Computed values

Q: What does PBE0 give for C12H6N2O2S [P21/c] (at 6 GPa)?
A: The computed band gap E_g is 3.13 eV.

Task: estimate the r2SCAN+SOC result for Al5As7GaIn [R3m].
Answer: computed band gap E_g 1.05 eV

Task: estimate the DD-RSH-CAM result for C14H18Au2Cl4N2 [C2/m] (+1.5% biaxial strain in the (001) plane, other dimensions held).
Answer: computed band gap E_g 4.10 eV

Task: estimate the HSE result for CsK2Pt2RbTe4 [C2] (+1% biaxial strain in the (010) plane).
Answer: computed band gap E_g 1.64 eV

Task: estimate the GGA-PBEsol result for BCSc6 [P2/m].
Answer: computed band gap E_g 0.00 eV

Q: What does r2SCAN0 give for CdF6Sn [R-3]?
A: The computed band gap E_g is 7.42 eV.

Task: estimate the HSE result for BaCs2F2SrTe2 [P4mm] (at 4.5 GPa).
Answer: computed band gap E_g 1.84 eV

Q: What does PBEsol+D3(BJ) give for C34H16 [P21/c] (-2.25% biaxial strain in the (001) plane)?
A: The computed band gap E_g is 1.42 eV.

Q: What does HSE12 give for ZrCu4Cd [F-43m]?
A: The computed band gap E_g is 0.00 eV.

Q: What does r2SCAN50 give for C2H8MgN2O4S2 [P21/c] (at 8 GPa)?
A: The computed band gap E_g is 7.78 eV.

Q: What does HSE give for CrHg3 [I4/mmm] (remark: not the ground state)?
A: The computed band gap E_g is 0.00 eV.

Q: What does r²SCAN give for Al3As4In5Sb4 [R3m]?
A: The computed band gap E_g is 0.00 eV.

Q: What does HSE give for BaPbS6Ta2 [P4/mmm]?
A: The computed band gap E_g is 0.00 eV.

Q: What does HSE give for LaOS [Cmce]?
A: The computed band gap E_g is 2.56 eV.
In experiments on it, the band gap is 2.56 eV (powder, diffuse reflectance).

Task: estimate the optB88-vdW result for B3Ga4P7 [R3] (on the lattice of Ga4B3As7).
Answer: computed band gap E_g 1.49 eV

Task: estimate the HSE06+D3(BJ) result for In3Te4 [R-3m].
Answer: computed band gap E_g 0.00 eV

Q: What does r²SCAN give for AsCsCu [C2/m] (-1.5% biaxial strain in the (100) plane, other dimensions held)?
A: The computed band gap E_g is 0.00 eV.

Q: What does BLYP give for Ge2InMgPd8Pt2 [I4/mmm] (+3.6% biaxial strain in the (001) plane, other dimensions held)?
A: The computed band gap E_g is 0.00 eV.

Task: estimate the DFT-LDA result for CClN [I4mm] (at 1.5 GPa).
Answer: computed band gap E_g 4.99 eV

Q: What does GGA-PBEsol give for Co2Fe5NiPt2 [P4mm] (+2.4% biaxial strain in the (100) plane, other dimensions held)?
A: The computed band gap E_g is 0.00 eV.

Task: estimate the HSE result for CdPb4S3Se2 [I4/mmm].
Answer: computed band gap E_g 0.86 eV

Task: estimate the rev-vdW-DF2 result for trigonal selenium (+4.5% uniaxial strain along [11-20], other dimensions held).
Answer: computed band gap E_g 0.53 eV
When unstrained Se (P3121) is measured, the band gap is 1.8 eV (298 K).

Task: estimate the SOGGA result for CZr6 [P-31m].
Answer: computed band gap E_g 0.00 eV

Q: What does DSH give for F6MgSrZn [P312] (+1% biaxial strain in the (0001) plane)?
A: The computed band gap E_g is 11.85 eV.

Q: What does GGA-PBEsol give for Co3NiSi6Ta2 [R3m] (at 9 GPa)?
A: The computed band gap E_g is 0.00 eV.

Q: What does SCAN give for RbAuCl4 (rubidium tetrachloroaurate) [C2/c]?
A: The computed band gap E_g is 2.31 eV.
As measured, RbAuCl4 (C2/c) has an optical gap of 2.37 eV (layered ABX4 type, monoclinic, powder absorption spectroscopy).

Q: What does GW (G0W0 from PBEsol) give for Hf2S8SnZr [C2/m]?
A: The computed band gap E_g is 1.03 eV.

Q: What does mBEEF give for AsS (arsenic monosulfide) [Fm-3m]?
A: The computed band gap E_g is 0.00 eV.
Experimentally, AsS (realgar, P21/c) has a band gap of 2.5 eV.

Q: What does HSE give for NbO7Y3 [Cmcm] (+2.4% biaxial strain in the (001) plane, other dimensions held)?
A: The computed band gap E_g is 4.42 eV.

Task: estimate the HISS result for Co3TiW [Cc].
Answer: computed band gap E_g 0.00 eV

Task: estimate the HISS result for Nb15Ti [Pm-3m] (+0.8% biaxial strain in the (110) plane).
Answer: computed band gap E_g 0.00 eV

Q: What does r²SCAN give for Sr2CoZnO2S2 [P3m1] (on the lattice of Sr2CoZnO2Se2)?
A: The computed band gap E_g is 1.45 eV.